AcCoSeO₆ (space group P312, #149) / hybrid DFT (HSE06) / calculated smallest direct gap 4.31 eV / calculated band gap with SOC 4.15 eV
strontium zinc neptunium oxide Sr₂ZnNpO₆ (space group C2/m, #12) / hybrid DFT (HSE06) / calculated smallest direct gap 3.77 eV
thallium magnesium cobalt fluoride Tl₂MgCoF₆ (space group Fm3̄m, #225) / hybrid DFT (HSE06) / calculated smallest direct gap 5.00 eV / calculated band gap with SOC 4.99 eV
Sr4SeS3 (space group C2/m) / hybrid DFT (HSE06) / calculated smallest direct gap 3.67 eV / calculated band gap with SOC 3.21 eV
C16H20CaO12P2 (space group P-1) / hybrid DFT (HSE06) / calculated smallest direct gap 4.25 eV / calculated band gap with SOC 4.25 eV
silver zinc indium sulfide AgZn₃InS₅ (space group P1, #1) / hybrid DFT (HSE06) / calculated smallest direct gap 2.41 eV / calculated band gap with SOC 2.41 eV
BaCuIrO6 (space group C2) / hybrid DFT (HSE06) / calculated smallest direct gap 1.78 eV
zirconium titanium oxide ZrTiO₄ (space group P2/c, #13) / hybrid DFT (HSE06) / calculated smallest direct gap 5.08 eV / calculated band gap with SOC 4.74 eV [measured: ZrTiO4 (alloy, Pbcn): band gap 3.65 eV (diffuse reflectance at room temperature)]
intermetallic Pr₃Au₃Bi₄ (space group I4̄3d, #220) / r2SCAN+rVV10 (remark: 4f levels left out) / calculated smallest direct gap 0.60 eV
niobium selenide Nb₂Se₉ (space group C2/c, #15) / hybrid DFT (HSE06) / calculated smallest direct gap 1.45 eV / calculated band gap with SOC 1.39 eV
sodium indium gallium telluride Na₂InGaTe₄ (space group I4̄, #82) / hybrid DFT (HSE06) / calculated smallest direct gap 2.21 eV / calculated band gap with SOC 2.01 eV / calculated smallest direct gap including spin–orbit coupling (SOC) 2.01 eV
calcium tin phosphide Ca₅Sn₂P₆ (space group Pbam, #55) / hybrid DFT (HSE06) / calculated smallest direct gap 1.28 eV / calculated band gap with SOC 1.19 eV / calculated smallest direct gap including spin–orbit coupling (SOC) 1.27 eV
cesium magnesium uranium bromide CsMgUBr₆ (space group P3̄1c, #163) / hybrid DFT (HSE06) / calculated smallest direct gap 3.01 eV
SrNi2O4 (space group P21/m) / hybrid DFT (HSE06) / calculated smallest direct gap 2.17 eV
francium indium bromide Fr₂InBr₅ (space group I4mm, #107) / hybrid DFT (HSE06) / calculated smallest direct gap 3.68 eV / calculated band gap with SOC 3.59 eV / calculated smallest direct gap including spin–orbit coupling (SOC) 3.59 eV
Rb₂TiHF₇ (space group P2₁/m, #11) / hybrid DFT (HSE06) / calculated smallest direct gap 7.23 eV / calculated band gap with SOC 7.22 eV
KRaY(BO₃)₂ (space group R3m, #160) / hybrid DFT (HSE06) / calculated smallest direct gap 5.56 eV / calculated band gap with SOC 5.57 eV / calculated smallest direct gap including spin–orbit coupling (SOC) 5.57 eV
lithium protactinium tin sulfide Li₃PaSn₂S₆ (space group C2/m, #12) / hybrid DFT (HSE06) / calculated smallest direct gap 1.91 eV / calculated band gap with SOC 1.68 eV / calculated smallest direct gap including spin–orbit coupling (SOC) 1.76 eV
KCuP₂Se₅ (space group P2₁/c, #14) / r2SCAN+rVV10 / calculated smallest direct gap 1.51 eV
PbGa₂Sb₂O₇ (space group R32, #155) / hybrid DFT (HSE06) / calculated smallest direct gap 4.44 eV / calculated band gap with SOC 3.59 eV / calculated smallest direct gap including spin–orbit coupling (SOC) 4.07 eV
C₁₈H₁₆N₄Pt (space group C2/c, #15) / r2SCAN+rVV10 / calculated smallest direct gap 3.07 eV / calculated band gap with SOC 2.98 eV
Cs2Rb2PuO6 (space group C2/m) / DFT (r2SCAN) / calculated smallest direct gap 0.76 eV / calculated band gap with SOC 0.47 eV
thallium nickel plutonium oxide Tl₂NiPu₃O₁₂ (space group C2/m, #12) / hybrid DFT (HSE06) / calculated smallest direct gap 2.13 eV
magnesium silver arsenide MgAgAs (space group F4̄3m, #216) / hybrid DFT (HSE06) / calculated smallest direct gap 0.16 eV / calculated band gap with SOC 0.09 eV / calculated smallest direct gap including spin–orbit coupling (SOC) 0.09 eV